First-principles data

With PET-OMat-S (machine-learned potential), we obtain for Ru2PdNiSi8 (space group P2/m) a VRH shear modulus G of 35.29 GPa, a Hill Young's modulus E_H of 98.17 GPa, a Voigt-Reuss-Hill Poisson ratio ν_VRH of 0.391, a polycrystalline longitudinal sound velocity of 6.008 km/s, a polycrystalline shear wave velocity of 2.543 km/s and a Debye characteristic temperature from elastic data of 347.0 K.

With PET-OMat-S (machine-learned potential), we obtain for rhombohedral GeO2 (space group R32) a VRH shear modulus G of 15.03 GPa, a Hill Young's modulus E_H of 40.43 GPa, an elastic constant C11 of 49.94 GPa, an elastic constant C12 of 23.44 GPa, an elastic constant C13 of 39.85 GPa and an elastic constant C33 of 146.9 GPa. In experiments on GeO2 (amorphous), the shear modulus is 18 GPa and the Young's modulus is 43 GPa.

With PET-OMat-S (machine-learned potential), we obtain for CoPt2NiGe4 (space group Pm) a VRH shear modulus G of 56.96 GPa, a Hill Young's modulus E_H of 150.1 GPa, a Voigt-Reuss-Hill Poisson ratio ν_VRH of 0.318, a polycrystalline longitudinal sound velocity of 4.424 km/s, a polycrystalline shear wave velocity of 2.285 km/s and a Debye characteristic temperature from elastic data of 307.5 K.

Calculations on monoclinic Ti2ZrPb3O9 (space group Pm) with MACE-MPA-0 (machine-learned potential) yield a VRH shear modulus G of 31.86 GPa, a Hill Young's modulus E_H of 82.34 GPa, a Voigt-Reuss-Hill Poisson ratio ν_VRH of 0.292, a polycrystalline longitudinal sound velocity of 3.902 km/s, a polycrystalline shear wave velocity of 2.114 km/s and a Debye characteristic temperature from elastic data of 286.1 K.

With DFT-PBE, we obtain for rhombohedral Cu3AuOS (space group R3m) (constrained to the AgCu3OS lattice) a VRH shear modulus G of 12.19 GPa, a Hill Young's modulus E_H of 34.11 GPa, an elastic constant C11 of 67.16 GPa, an elastic constant C12 of 40.36 GPa, an elastic constant C13 of 65.32 GPa and an elastic constant C33 of 101.8 GPa.

Calculations on cubic TaBaO3 (space group Pm-3m) with SevenNet-l3i5 (machine-learned potential) yield a VRH shear modulus G of 77.75 GPa, a Hill Young's modulus E_H of 204.3 GPa, an elastic constant C11 of 338.5 GPa, an elastic constant C12 of 105.2 GPa, an elastic constant C44 of 58.94 GPa and a Voigt-Reuss-Hill Poisson ratio ν_VRH of 0.314.

Calculations on trigonal In2YN3 (space group P-3m1) with PET-MAD-S 1.6+D3(BJ) (machine-learned potential) yield a VRH shear modulus G of 100.4 GPa, a Hill Young's modulus E_H of 252.4 GPa, an elastic constant C11 of 332.0 GPa, an elastic constant C12 of 107.0 GPa, an elastic constant C13 of 87.26 GPa and an elastic constant C33 of 329.7 GPa.

Calculations on Cd2Zn2SeSTe2 (space group P3m1) with Stillinger-Weber (force field) yield a VRH shear modulus G of 28.28 GPa, a Hill Young's modulus E_H of 72.96 GPa, an elastic constant C11 of 94.57 GPa, an elastic constant C12 of 38.53 GPa, an elastic constant C13 of 37.40 GPa and an elastic constant C33 of 105.8 GPa.

Calculations on wurtzite AlSb with MACE-MPA-0+D3(BJ) (machine-learned potential) yield a VRH shear modulus G of 24.45 GPa, a Hill Young's modulus E_H of 64.47 GPa, an elastic constant C11 of 93.81 GPa, an elastic constant C12 of 47.43 GPa, an elastic constant C13 of 37.25 GPa and an elastic constant C33 of 100.5 GPa. Measurements on AlSb (F-43m) find a shear modulus of 31.9 GPa. Measurements on AlSb (zincblende, F-43m) find a Young's modulus of 79.4 GPa (isotropic polycrystal average).

Calculations on In2GaPAs2 (space group P3m1) with PET-MAD-S 1.6 (machine-learned potential) yield a VRH shear modulus G of 30.59 GPa, a Hill Young's modulus E_H of 78.54 GPa, an elastic constant C11 of 104.2 GPa, an elastic constant C12 of 40.34 GPa, an elastic constant C13 of 33.14 GPa and an elastic constant C33 of 123.6 GPa.

Calculations on monoclinic ordered NiGe0.125Si0.875 (space group Pm) with MACE-MPA-0 (machine-learned potential) yield a VRH shear modulus G of 72.30 GPa and a Hill Young's modulus E_H of 188.7 GPa.

Calculations on hexagonal NbSiC2 (space group P63mc) with MACE-MPA-0 (machine-learned potential) yield a VRH shear modulus G of 49.81 GPa, a Hill Young's modulus E_H of 131.8 GPa, an elastic constant C11 of 206.3 GPa, an elastic constant C12 of 85.38 GPa, an elastic constant C13 of 90.88 GPa and an elastic constant C33 of 172.6 GPa.